| crystal | space group | system | functional | remark | average volume per atom [Å^3/atom] | measured |
|---|---|---|---|---|---|---|
| Y3ZnIn2Al3 | P-62m | - | PBEsol | - | 21.6 | - |
| fluorite-type CoSi2 | Fm-3m | - | MS-B86bl | - | 12.6 | volume 12.87 Å³/atom (diffraction) |
| TiNbCN | P4mm | - | MACE-MPA-0 (machine-learned potential) | - | 10.6 | - |
| ScLiGaAl | Pmmm | - | HSE06 | - | 17.3 | - |
| La2Ag2O5 | C2/m | external pressure of 2 GPa | PBEsol | - | 14.6 | - |
| Cs3Bi3Te2SSe3 | Cm | - | PBEsol | - | 34.7 | - |
| SrPbTeO6 | P312 | - | PBEsol | - | 15.2 | - |
| Cu5Ga | Cmmm | (001) in-plane biaxial strain of +2% | r2SCAN+D3(BJ)-ATM | - | 11.9 | - |
| Sr2Al2Si2PN5 | P1 | - | PET-OMAD-S (machine-learned potential) | - | 13.7 | - |
| AgIn5 | P4/mmm | - | PET-OMAD-S (machine-learned potential) | - | 23.6 | - |
| Li2Ga2Se3S | C2 | - | SevenNet-0 (machine-learned potential) | - | 23.3 | - |
| NbVNi2 | Imma | - | HSE03 | - | 13.0 | - |
| La2BiO2 | I4/mmm | +1.6% biaxial strain in the (001) plane | r2SCAN | - | 24.2 | - |
| Ta2Nb2CN | Pm | - | BLYP | - | 14.5 | - |
| La2YLuO6 | P-6m2 | - | MS0 | - | 20.2 | - |
| HfNbF6 | Fm-3m | - | LDA | doubtful: a missing or small moment may come from starting with too little spin, or none | 17.0 | - |
| rock-salt GaN | Fm-3m | -2% biaxial strain in the (111) plane | MS2 | - | 9.2 | unstrained GaN (P63mc): volume 11.52 Å³/atom (diffraction) |
| HfPtPd2 | P4/mmm | - | vdW-DF2 | - | 17.6 | - |
| 4H-ZnS | P63mc | external pressure of 2.5 GPa | r2SCAN | - | 19.0 | ZnS (4-layer polytype, P63mc) at ambient pressure: volume 19.81 Å³/atom (diffraction) |
| Si7C | P-4m2 | (110) in-plane biaxial strain of -2.4% | r2SCAN | - | 16.8 | - |
| Mo2IrRh | P4/mmm | (001) in-plane biaxial strain of +2.4% | HSE06 | - | 14.8 | - |
| SiGe | R-3m | - | PBEsol | - | 21.3 | - |
| InGaAl2Sb4 | Amm2 | - | PET-OMAD-S (machine-learned potential) | - | 30.3 | - |
| TaNi2Al3 | P4/mmm | - | GAM | - | 13.5 | - |
| La3P2Se | C2/m | - | HSE06 | - | 27.8 | - |
| Cd4Zn3S6Se | R3m | - | MACE-MPA-0 (machine-learned potential) | - | 24.1 | - |
| MgLa2Y | P4mm | - | PBEsol | - | 30.7 | - |
| C11b Cr2Al | I4/mmm | +1% uniaxial strain along [100] | SCAN | - | 12.2 | - |
| α-PbO | - | - | vdW-DF3-opt1 | - | 19.9 | volume 19.88 Å³/atom (300 K, diffraction) |
| ordered Si0.1Ge0.9 | I-4m2 | - | PBEsol | - | 22.5 | - |
| Ta3Ga | Pmmn | - | HSE06 | - | 17.3 | - |
| ScRhGa5 | P4/mmm | - | BLYP | - | 18.7 | - |